First-principles data

Task: estimate the TASK result for MnRb₂Cl₄ [No. 139].
Answer: magnetic moment per atom 0.71 μB/atom

Q: What does DFT-r2SCAN give for Ga₂MnSr₂O₆ [No. 166] (under 5 GPa)?
A: The magnetic moment per atom is 0.27 μB/atom.

Task: estimate the DFT (LDA) result for L10 FeNi [No. 123] (+3.38% shear deformation between [100] and [001]).
Answer: magnetic moment per atom 1.53 μB/atom
Measurements on unstrained Fe0.5Ni0.5 (alloy, Fm-3m) find a saturation moment per atom of 1.69 μB (experimental value quoted from Swartzendruber et al.).

Task: estimate the DFT-HSE06 result for LuMnOTe2 [C2/m].
Answer: magnetic moment per atom 0.82 μB/atom

Q: What does DFT (LDA) give for MnP [No. 62]?
A: The magnetic moment per atom is 0.50 μB/atom.
As measured, MnP (Pnma) has a saturation moment per atom of 0.65 μB (single crystal, 0 K).

Q: What does DFT-r2SCAN give for CoCu [Pm-3m]?
A: The magnetic moment per atom is 0.88 μB/atom.

Task: estimate the DFT (LDA) result for Sc2Fe2CSn2 [C2/m] (spins ferromagnetic).
Answer: magnetic moment per atom 0.53 μB/atom

Q: What does DFT-r2SCAN give for CuRhCr₂ [No. 123]?
A: The magnetic moment per atom is 0.00 μB/atom.

Q: What does DFT-PBEsol give for Cd2MnReO6 [Fm-3m] (remark: doubtful)?
A: The magnetic moment per atom is 0.23 μB/atom.

Q: What does PBEsol+SOC give for Zn₄FeSc₂Ge₂ [No. 139] (lattice fixed to that of Sc₂FeAl₄Ge₂)?
A: The magnetic moment per atom is 0.23 μB/atom.

Task: estimate the DFT-PBEsol result for CuFe₂Ba₃O₈ [No. 47] (lattice fixed to that of Sr₃Fe₂CuO₈).
Answer: magnetic moment per atom 0.52 μB/atom

Q: What does HISS give for VMgF₆ [No. 12]?
A: The magnetic moment per atom is 0.12 μB/atom.

Q: What does WC give for BeMnS2 [I-42d] (at 4.5 GPa)?
A: The magnetic moment per atom is 0.00 μB/atom.

Task: estimate the r²SCAN+SOC result for LaCmBr₃Cl₃ [No. 174] (+1.5% axial strain in the [11-20] direction).
Answer: magnetic moment per atom 0.86 μB/atom

Q: What does vdW-DF2 give for Fe5CoRh2 [I4/mmm]?
A: The magnetic moment per atom is 2.15 μB/atom.

Task: estimate the TASK result for TiScNa₂O₄ [No. 10] (+1.6% isotropic strain within the (001) plane).
Answer: magnetic moment per atom 0.12 μB/atom